Q: What does DFT (LDA) give for W3Pt (space group Pm-3n)?
A: The electronic density of states near the Fermi level (within about 0.2 eV) is 0.870 states/eV per atom.

Task: estimate the DFT (r2SCAN) result for Ag2CdSiTe4 (space group I-4, #82).
Answer: ΔH_f -0.23 eV atom⁻¹

Q: What does DFT (r2SCAN) give for MoPt2Co (space group Cmcm, #63)?
A: The electronic density of states near the Fermi level (within about 0.2 eV) is 0.917 states/eV per atom, the spin polarization near the Fermi level is -12.16 % and the highest spin moment of any atom is 1.723 μ_B.

Q: What does hybrid DFT (HSE06) give for LiNbO3-type zinc metastannate (space group R3c, #161)?
A: The electron effective mass m* is 0.23 m0.

Task: estimate the hybrid DFT (HSE06) result for BaMg2Si2O7 (space group C2/c) (-1% uniaxial strain along [100]) (remark: doubtful).
Answer: hole effective mass m_h* harmonically averaged over directions 5.157 m0

Task: estimate the MS-PBEl result for BaRuPF (space group P4/nmm, #129) (+1% uniaxial strain along [100]).
Answer: electronic density of states near the Fermi level (within about 0.2 eV) 0.269 states/eV per atom

Task: estimate the DFT (r2SCAN) result for Ti5Ga6 (space group Cmmm, #65).
Answer: ΔH_f -0.47 eV atom⁻¹

Q: What does PET-OMAD-S (machine-learned potential) give for BaSiO3 (space group P212121) (+1.2% biaxial strain in the (001) plane)?
A: The average volume per atom is 16.1 Å³/atom.

Q: What does hybrid DFT (HSE06) give for HfZr3Sb2P2 (space group P3m1, #156) (-1.5% biaxial strain in the (10-10) plane, other dimensions held)?
A: The calculated electronic band gap is 0.00 eV.

Q: What does hybrid DFT (HSE06) give for Rh4Au2Ni5 (space group P-1, #2) (remark: doubtful: the cell isn't fully relaxed)?
A: The calculated electronic band gap is 0.00 eV.

Q: What does PBEsol+D3(BJ) give for SrAu2Ga2 (space group P4/nmm, #129)?
A: The calculated electronic band gap is 0.00 eV.

Task: estimate the rigid-ion Morse (force field) result for high-temperature hexagonal barium aluminate (+2.4% biaxial strain in the (0001) plane).
Answer: average volume per atom 15.3 Å³/atom
Measurements on unstrained BaAl2O4 (P6322) find a volume of 14.88 Å³/atom (diffraction).